First-principles data

- CaInSY2 (P4/mmm, tetragonal): SevenNet-0 (machine-learned potential) (remark: without LO-TO splitting) top optical phonon 366 cm⁻¹
- ordered HgSe0.125Te0.875 (P-42m, tetragonal): r²SCAN (remark: without LO-TO splitting) top optical phonon 150 cm⁻¹
- AgF6Te (Fm-3m, cubic), biaxially strained by +1.6% in the (111) plane: MS-B86bl density of states within about 0.2 eV of the Fermi level 0.189 states/eV per atom, energy relative to the unstrained cell 0.448 meV/atom, mean in-plane stress, positive in tension 0.351 GPa
- CsHSe (P21/m, monoclinic): LDA mean electron mass 0.32 electron masses
- Mg3Y (Pm-3m): HSEsol volume 25.0 Å³ per atom
- Ag2I4S (I4/m, tetragonal): r2SCAN+D3(BJ)-ATM hole mass (harmonic mean over directions) 1.005 m_e
- YN (P63/mmc), +4.5% shear strain between [1-100] and [11-20]: LDA calculated smallest direct gap 0.777 eV [measured: unstrained YN (Fm-3m): smallest direct gap = 1.45 eV (powder, optical absorption edge)]
- Pt2Ru (P-3m1, trigonal): r²SCAN energy of formation 0.03 eV per atom